First-principles data

1. In$_{4}$Se$_{3}$S (R3m), at 1 GPa: PBE+D3(BJ) unit-cell edge length a 3.994 Å, unit-cell parameter c 48.04 Å, ρ$_{calc}$ 5.467 g/cm3, ⟨d$_{NN}$⟩ 2.622 Å, shortest bond length from In to its first coordination sphere 2.556 Å, longest In–X distance (X = first-shell neighbor) 2.781 Å
2. BaSrZr$_{2}$O$_{6}$ (Amm2), uniaxial strain ε = +1% along [001]: DFT-LDA hole effective mass m$_{h}$* harmonically averaged over directions 1.314 m_0
3. NbZr$_{3}$O$_{8}$ (P$\bar{4}$m2): PET-OMAD-S (machine-learned potential) volume 11 A^3/atom
4. Zr$_{3}$GeO$_{8}$ (Pmmm), constrained to the Zr$_{3}$NbO$_{8}$ lattice: DFT (PBEsol) theoretical minimum direct band gap 1.057 eV
5. Rb6ClBr5 (C2/m), -0.5% biaxial strain in the (100) plane: DFT (PBEsol) volume 33 A^3/atom
6. CaMgCl$_{4}$ (C2/m), 50% unlike-species pairs, C2/m ordering: r2SCAN+rVV10 volume 25 A^3/atom
7. layered hexagonal AlN, initial symmetry P63/mmc: PW91 Voigt–Reuss–Hill shear modulus 123.0 GPa, VRH Young's modulus 307.7 GPa, energy difference ΔE with respect to the zincblende phase 97.04 meV atom⁻¹, isotropic Poisson ratio (VRH) 0.251, polycrystalline P-wave velocity 10.39 km s⁻¹ [experimental value: AlN (P63mc): shear modulus 127 GPa (typical polycrystalline ceramic, density 3.23 g/cm3), Young's modulus 300 GPa (technical ceramic, density 3.0 g/cm3), Poisson's ratio 0.25 (ceramic, hot-pressed), longitudinal speed of sound 10.4 km/s]
8. rutile VO2 (P42/mnm): DFT (PBEsol) unit-cell edge length a 4.554 Å, unit-cell parameter c 2.816 Å, ρ$_{calc}$ 4.717 g/cm3, ⟨d$_{NN}$⟩ 1.913 Å, shortest bond length from O to its first coordination sphere 1.913 Å, longest O–X distance (X = first-shell neighbor) 1.925 Å [experimental value: a = 4.549 Å (tetragonal), density 4.65 g/cm³ (C4 (rutile type))]
9. CdHgSSe (P3m1), +1.6% uniaxial strain along [0001]: DFT (PBEsol) (remark: without LO-TO splitting) maximum zone-center phonon frequency (no LO-TO splitting) 252 cm-1
10. CrW$_{2}$CN$_{2}$ (Amm2), uniaxial strain ε = +0.5% along [100]: DFT (PBEsol) volume 10 A^3/atom
11. HgZnS$_{2}$ (P3m1), uniaxial strain ε = +1.6% along [0001]: Stillinger-Weber (force field) volume 22 A^3/atom
12. CaSn$_{2}$O$_{5}$ (Cmcm): DFT (r2SCAN) volume 14 A^3/atom
13. Sr$_{3}$ZrHfTiO$_{9}$ (Amm2), at 3 GPa: DFT-LDA volume 13 A^3/atom
14. aragonite-type BaCO$_{3}$: DFT (PBEsol) (remark: doubtful) hole effective mass m$_{h}$* harmonically averaged over directions 3.215 m_0
15. K3InCl6 (Fm-3m), at 3 GPa: DFT-LDA volume 27 A^3/atom [experimental value: K3InCl6 (P21/c) at ambient pressure: volume 27.65 Å³/atom (295 K, diffraction)]
16. Ga$_{3}$AlO$_{6}$ (Cm): DFT (r2SCAN) (remark: doubtful: it includes the strain energy of another functional's geometry) formation energy per atom -2.4 eV atom⁻¹
17. Al$_{3}$P$_{2}$As (P3m1), uniaxial strain ε = -2.4% along [0001]: DFT (PBE) mean transverse normal strain 0.508 %
18. CuAu-ordered Ga$_{2}$SbAs, +1.6% (100) biaxial strain, out-of-plane dimension fixed: optB88-vdW minimum optical phonon frequency ω$_{min}$ at the Γ point (imaginary modes negative) 70.21 cm-1
19. NbTa2ReS8 (P3m1, No. 156): optB88-vdW volume 19 A^3/atom
20. W$_{2}$Mo$_{2}$S$_{3}$Se$_{5}$ (P3m1), at 2 GPa: GFN1-xTB (tight binding) volume 18 A^3/atom
21. SrCdF$_{4}$ (R$\bar{3}$m): GW (G0W0 from PBEsol) theoretical energy gap 7.0 eV
22. Ge3C (P3m1): DFT (PBEsol) formation energy per atom 0.5 eV atom⁻¹
23. WTaP2I2 (P-6m2, No. 187): DFT (r2SCAN) N(E) within ~0.2 eV of E$_{F}$ 0.774 states/eV per atom
24. Ta2O5 (Cmmm), +2% biaxial strain in the (100) plane: DFT (PBE) (remark: doubtful) hole effective mass m$_{h}$* harmonically averaged over directions 2.365 m_0